{"formula": "Cu3GeSe4", "sg": "I-42m", "xc": "DFT (r2SCAN)", "energy of the cheapest swap of two unlike atoms [eV]": 0.93}
{"formula": "Ca4Sb2O9", "sg": "P-3c1", "xc": "DFT (r2SCAN)", "bulk modulus [GPa]": 121}
{"formula": "Hf5K4O12", "sg": "P-3m1", "xc": "DD-RSH-CAM", "calculated band gap by DD-RSH-CAM [eV]": 6.08}
{"formula": "V5TaC4", "sg": "C2/m", "case": "Ni interstitial", "xc": "DFT (r2SCAN)", "binding energy of one added Ni atom [eV]": -1.44, "volume that one added Ni atom takes up [Å³]": 5.1, "change of the cell's net moment with one Ni atom added [μB]": 0.00}
{"formula": "Mn2Se3", "sg": "C2/m", "xc": "DFT (r2SCAN)", "density [g/cm³]": 5.33, "energy above competing phases [meV/atom]": 6, "cohesive energy [eV/atom]": 3.58, "states at Fermi level [per eV per atom]": 0.26}
{"formula": "Cu2Te3", "sg": "C2/m", "case": "(113) facet", "xc": "optB86b-vdW", "surface energy [J/m²]": 0.4}
{"formula": "Zr13Zn2", "sg": "P-1", "case": "(012) surface", "xc": "DFT (r2SCAN)", "surface energy [J/m²]": 1.8}
{"formula": "Sn2K2Se5", "sg": "C2/c", "xc": "hybrid DFT (HSE06)", "calculated band gap [eV]": 1.7}
{"formula": "Sc16InGe7Se32", "sg": "P-43m", "xc": "DFT (r2SCAN)", "volume [Å³ per atom]": 26}
{"formula": "Cd2BaO3", "sg": "Pmmn", "xc": "hybrid DFT (HSE06)", "least vertical distance from the electrons' band to the next, near its edge, in HSE06, up to 5 eV [eV]": 1.75}
{"formula": "alpha-SrSiO3", "sg": "C2/c", "xc": "r2SCAN for the defects, against the other code's G0W0 band edges", "p-type doping limit above G0W0's valence-band top [eV]": 2.19, "n-type doping limit below G0W0's conduction-band bottom [eV]": 0.76}
{"formula": "ZnNi5Fe4", "sg": "Pmmm", "case": "(001) facet", "xc": "DFT (r2SCAN)", "adsorption energy of OH by r2SCAN [eV]": -0.80, "adsorption energy of OOH by r2SCAN [eV]": 2.74, "adsorption energy of OH less that of OOH by r2SCAN [eV]": -3.54}
{"formula": "CuBaN", "sg": "C2/c", "xc": "DFT (r2SCAN)", "volume [Å³ per atom]": 21, "experimental value": "volume 20.67 Å³/atom (diffraction)"}
{"formula": "Sn2CaF6", "sg": "P-1", "case": "(001) facet", "xc": "r2SCAN+rVV10", "surface energy [J/m²]": 0.2}
{"formula": "Sc4C3", "sg": "I-43d", "case": "Pd interstitial", "xc": "DFT (r2SCAN)", "volume that one added Pd atom takes up [Å³]": 30.5, "change of the cell's net moment with one Pd atom added [μB]": 0.00}
{"formula": "ZnPbB2O5", "sg": "C2", "xc": "r2SCAN+rVV10", "energy of formation [eV per atom]": -2.1}
{"formula": "CuRh2", "sg": "P-3m1", "xc": "DFT (r2SCAN)", "mean surface energy of the equilibrium shape [J/m²]": 2.048, "share of the equilibrium shape on its main form of face [%]": 41, "flatness of the equilibrium shape": 1.13, "elongation of the equilibrium shape": 1, "sphericity of the equilibrium shape": 0.93, "formation energy of a 5 nm particle [eV per atom]": 0.248}
{"formula": "ZnHg2Te3", "sg": "Cc", "xc": "DFT (r2SCAN)", "bulk modulus [GPa]": 43}
{"formula": "Sc3Si5", "sg": "P-62m", "xc": "DFT (r2SCAN)", "energy of formation [eV per atom]": -0.6, "experimental value": "Sc3Si5 (AlB2 type, P6/mmm): formation enthalpy -569 kJ/mol (298 K)"}
{"formula": "Fe3Te4O12", "sg": "P2_1/c", "xc": "r2SCAN+U", "net moment [μB per atom]": 0.0}
{"formula": "InZn4Cu15", "sg": "P4/mmm", "case": "(112) facet", "xc": "DFT (r2SCAN)", "surface energy [J/m²]": 1.5}
{"formula": "Bi2Cs3I6Cl3", "sg": "P-3m1", "case": "(0001) facet", "xc": "band alignment in G0W0 (on r2SCAN's bands)", "remark": "the crystal distorts in a learned potential", "ionisation energy by G0W0 [eV]": 7.16, "electron affinity by G0W0 [eV]": 3.72, "margin for making hydrogen at pH 7 by G0W0 [eV]": 0.31, "margin for making oxygen at pH 7 by G0W0 [eV]": 1.91, "limiting margin for splitting neutral water by G0W0 at the most stable face [eV]": 0.31}
{"formula": "ordered In0.25Al1.75Ge2O7", "sg": "P1", "xc": "hybrid DFT (HSE06)", "calculated band gap [eV]": 5.3}
{"formula": "Ca4Pd4Si3", "sg": "C2/c", "case": "(100) surface", "xc": "RPBE", "adsorption energy of H by RPBE [eV]": -0.56, "adsorption energy of S by RPBE [eV]": -2.273, "adsorption energy of H less that of S by RPBE [eV]": 1.72}
{"formula": "Zr2InS4", "sg": "P2/m", "xc": "r2SCAN+rVV10", "volume [Å³ per atom]": 25}
{"formula": "AlFe8", "sg": "I4/mmm", "xc": "DFT (r2SCAN)", "density [g/cm³]": 7.32, "energy above competing phases [meV/atom]": 28, "cohesive energy [eV/atom]": 4.61, "states at Fermi level [per eV per atom]": 0.62}
{"formula": "Cu2LiSbS4", "sg": "I-42m", "xc": "DFT (r2SCAN)", "density [g/cm³]": 3.97, "energy above competing phases [meV/atom]": 14, "cohesive energy [eV/atom]": 3.50}
{"formula": "RuLaGe", "sg": "P4/nmm", "case": "(001) facet", "xc": "DFT (r2SCAN)", "surface energy [J/m²]": 0.4}
{"formula": "Li3Mn3Ti2O10", "sg": "P-1", "xc": "r2SCAN+U", "bulk modulus [GPa]": 109}
{"formula": "Zr3TeCl7", "sg": "P-3m1", "xc": "r2SCAN+rVV10", "remark": "the magnetic order is undecided", "largest atomic moment [μB]": 0.50, "magnetisation [T]": 0.12, "lead of parallel spins over the best other order [meV per magnetic atom]": 0.0}
{"formula": "Zn2Pd3Mg3", "sg": "R3m", "case": "(11-20) facet", "xc": "DFT (r2SCAN)", "surface energy [J/m²]": 1.1}
{"formula": "Sn16Cd15MnAs24P8", "sg": "P1", "xc": "r2SCAN+rVV10", "shear modulus [GPa]": 27, "Young's modulus [GPa]": 70}